Computed values

hybrid DFT (HSE06) run on TlSe-type thallium monosulfide finished: calculated least direct gap = 1.48 eV, calculated band gap with spin-orbit coupling = 1.04 eV; vs observed: band gap 0.94 eV (thermal gap from electrical transport); TlS (TlS II, α-NaFeO2 type, R-3m): optical gap 1.0 eV (298 K, high-pressure phase retained at ambient pressure, uncertainty 0.1 eV, optical absorption)
HSE06+D3 run on ordered BSe0.5S0.5 (Cm) finished: calculated least direct gap = 3.05 eV, calculated band gap with spin-orbit coupling = 2.87 eV, density = 3.77 g/cm³, energy above competing phases = 9 meV/atom
HSE06+D3 run on ordered ZnSe0.2S0.8 (R3m) finished: calculated least direct gap = 2.81 eV, calculated band gap with spin-orbit coupling = 2.68 eV, density = 4.48 g/cm³, energy above competing phases = 8 meV/atom
hybrid DFT (HSE06) run on Os2ThP2 (P3_221) finished: calculated least direct gap = 0.72 eV, calculated band gap with spin-orbit coupling = 0.62 eV
r2SCAN+U+rVV10 run on Cu3LuO6 (C2/m) finished: calculated least direct gap = 0.82 eV
hybrid DFT (HSE06) run on K3V5O14 (P31m) finished: calculated least direct gap = 3.61 eV
hybrid DFT (HSE06) run on Ba3Sb2O8 (R-3m) finished: calculated least direct gap = 4.64 eV, calculated band gap with spin-orbit coupling = 4.62 eV
hybrid DFT (HSE06) run on AgCuMgSiTe4 (I-4) finished: calculated least direct gap = 1.51 eV
hybrid DFT (HSE06) run on Rb2GeCl4 (P2_12_12) finished: calculated least direct gap = 4.70 eV, calculated band gap with spin-orbit coupling = 4.18 eV
hybrid DFT (HSE06) run on Ba3Ge2Po6 (R-3c) finished: calculated least direct gap = 1.57 eV, calculated band gap with spin-orbit coupling = 1.11 eV, density = 6.36 g/cm³
hybrid DFT (HSE06) run on Sr7O17As4 (R-3m) finished: calculated least direct gap = 4.98 eV, calculated band gap with spin-orbit coupling = 4.97 eV
DFT (r2SCAN) run on Hf2CrN4 (Fd-3m) finished: calculated least direct gap = 0.25 eV
hybrid DFT (HSE06) run on AmZnCsSe2S (Cmcm) finished: calculated least direct gap = 1.61 eV
hybrid DFT (HSE06) run on LiInSiO4 (Pnma) finished: calculated least direct gap = 5.12 eV, calculated band gap with spin-orbit coupling = 5.10 eV, density = 4.59 g/cm³, energy above competing phases = -8 meV/atom
hybrid DFT (HSE06) run on β-cristobalite-type germania (I-42d) finished: calculated least direct gap = 6.00 eV, density = 3.50 g/cm³; vs observed: GeO2 (rutile, P42/mnm): band gap 4.6 eV (single crystal, spectroscopic ellipsometry); GeO2 (tetragonal, P42/mnm): density 6.239 g/cm³ (298 K)
hybrid DFT (HSE06) run on WSi2P4 (R3m) finished: calculated least direct gap = 0.76 eV, calculated band gap with spin-orbit coupling = 0.40 eV